Calculated properties

## Rb2CaZnF6 (Fm-3m)
PBEsol+D3 results
volume per atom: 15 Å^3/atom

## RuO4 (No. 15), under an applied pressure of 1.5 GPa
r²SCAN+D3(BJ) results
volume per atom: 14 Å^3/atom

## LiAg5In2Al4Se12 (No. 82)
DFT (r2SCAN) results
volume per atom: 26 Å^3/atom

## K3Cu2AgC6 (No. 12)
PET-MAD-S 1.6+D3(BJ) (machine-learned potential) results
volume per atom: 22 Å^3/atom

## TiHg2Cu3 (No. 164)
PET-OMat-S (machine-learned potential) results
volume per atom: 16 Å^3/atom

## Ca3AuSn2 (P4/mmm)
hybrid DFT (HSE06) results
volume per atom: 27 Å^3/atom

## Ti2N (No. 164)
DFT-PBEsol results
volume per atom: 12 Å^3/atom
measured: Ti2N (I41/amd): volume = 12.58 Å³/atom (diffraction)

## AlTaSe4 (P2/c)
DFT-PBEsol results
volume per atom: 22 Å^3/atom

## MoRu2Si (No. 123)
DFT (LDA) results
volume per atom: 13 Å^3/atom

## LuIr3B2 (No. 191)
hybrid DFT (HSE06) results
volume per atom: 13 Å^3/atom

## La2Al3C (Imm2)
DFT (r2SCAN) results
volume per atom: 21 Å^3/atom

## Pt3CuAl2 (No. 123)
vdW-DF3-opt1 results
volume per atom: 14 Å^3/atom